DFT results

Calculations on PbNaCs₄NS₃ in P1, no. 1 with DFT-r2SCAN yield a cell volume per atom of 36.0 Å3/atom. With r2SCAN+rVV10, we obtain for MoWO₅ in P2₁/c, no. 14 a cell volume per atom of 11.5 Å3/atom. Calculations on InCu₂BiTe₄ in R3̄m, no. 166 with r2SCAN+rVV10 yield a cell volume per atom of 29.6 Å3/atom. With DFT-r2SCAN, we obtain for Sn₂Al₂Co₂Mn₂Sr in P4mm, no. 99 a cell volume per atom of 18.5 Å3/atom. With DFT-r2SCAN, we obtain for LiTa12O12 in Pmm2 a cell volume per atom of 12.1 Å3/atom. Calculations on PtCu₂Si in P2₁/m, no. 11 with DFT-r2SCAN yield a cell volume per atom of 13.2 Å3/atom. Calculations on CoBaO₂ in I4̄2d, no. 122 with r2SCAN+U yield a cell volume per atom of 15.6 Å3/atom. In the lab, CoBaO2 (P3121) shows a volume of 16.62 Å³/atom (diffraction). Calculations on CuNiW₂ in P1̄, no. 2 with DFT-r2SCAN yield a cell volume per atom of 13.6 Å3/atom. Calculations on Al₂AgFe in P4/mmm, no. 123 with DFT-r2SCAN yield a cell volume per atom of 14.0 Å3/atom. With DFT-r2SCAN, we obtain for Mo₂P (dimolybdenum phosphide) in Fm3̄m, no. 225 a cell volume per atom of 15.6 Å3/atom. Calculations on Ti₂Hf₂ScAuBa₆O₁₈ in I4/mmm, no. 139 with DFT-r2SCAN yield a cell volume per atom of 13.7 Å3/atom. Calculations on Pt₅Sr₃Ba in Cmcm, no. 63 with DFT-r2SCAN yield a cell volume per atom of 26.4 Å3/atom. Calculations on TaInO in P4mm, no. 99 with DFT-r2SCAN yield a cell volume per atom of 17.4 Å3/atom. Calculations on CoSbO2(PO4) in Fddd with r2SCAN+U+rVV10 yield a cell volume per atom of 11.4 Å3/atom. With DFT-r2SCAN, we obtain for InSc₂N₂ in I4/mmm, no. 139 a cell volume per atom of 14.6 Å3/atom. Calculations on Ta12CrAl5C6 in P-62m with DFT-PBEsol yield a cell volume per atom of 14.1 Å3/atom. Calculations on Cs₃RbO₆ in R3̄c, no. 167 with r2SCAN+rVV10 yield a cell volume per atom of 21.7 Å3/atom. With DFT-r2SCAN, we obtain for V2CrMn4Ga in I4/mmm a cell volume per atom of 13.8 Å3/atom. Calculations on In2RuMoSe6 in P-1 (no spin) with r2SCAN+rVV10 yield a cell volume per atom of 24.4 Å3/atom. With r2SCAN+U, we obtain for Mg5VO6 in C2/m a cell volume per atom of 9.5 Å3/atom. With optB86b-vdW, we obtain for NbSbS3 in Pnma a cell volume per atom of 20.9 Å3/atom. With r2SCAN+U+rVV10, we obtain for Co₂Sb₂O₅ in P1̄, no. 2 a cell volume per atom of 15.3 Å3/atom. Calculations on Ga₃InSe₆ in P3₂, no. 145 with r2SCAN+rVV10 yield a cell volume per atom of 25.7 Å3/atom. With r2SCAN+rVV10, we obtain for Ni₂Sb₂Se₅ in P6₃/mmc, no. 194 a cell volume per atom of 22.0 Å3/atom. Calculations on ZnBi₂O₄ in Cc, no. 9 with r2SCAN+rVV10 yield a cell volume per atom of 15.0 Å3/atom. Calculations on Cu₅C₂S in P1, no. 1 with DFT-r2SCAN yield a cell volume per atom of 12.6 Å3/atom. Calculations on Mn₂Li₆ON₂S in Pc, no. 7 with PBE0 yield a cell volume per atom of 11.6 Å3/atom. With DFT-r2SCAN, we obtain for ZnSrTe₂ in P4̄2₁m, no. 113 a cell volume per atom of 33.1 Å3/atom. Calculations on K4Fe3GaO8 in Cc with r2SCAN+U yield a cell volume per atom of 15.2 Å3/atom. With DFT-r2SCAN, we obtain for IrFe₃O₆ in Ia3̄, no. 206 a cell volume per atom of 10.5 Å3/atom. Calculations on Sb₂Po₂Se in R3̄m, no. 166 with r2SCAN+D4 yield a cell volume per atom of 32.4 Å3/atom. Calculations on Eu2Y2Se5 in Cmcm with DFT-r2SCAN yield a cell volume per atom of 28.1 Å3/atom.